Calculated properties

Q: What does r²SCAN+D4+SOC give for CuAl2-type AgIn₂?
A: The volume per atom is 22.1 Å³/atom.
When it is measured, the volume is 22.17 Å³/atom (diffraction).

Q: What does MS0 give for Ti₃MoRu₂ in #65?
A: The average DOS within approximately ±0.2 eV of the Fermi level is 0.744 states/eV per atom.

Task: estimate the r²SCAN+rVV10 result for TiSTe in P-3m1 (-4.5% biaxial strain in the (0001) plane, other dimensions held).
Answer: average DOS within approximately ±0.2 eV of the Fermi level 0.468 states/eV per atom, strain energy 43.36 meV per atom and ⟨σ∥⟩ (tension positive) -7.300 GPa

Q: What does r²SCAN+D3(BJ)-ATM give for Cd₄HgS₄Te in #119?
A: The average electron effective mass is 0.10 m_e.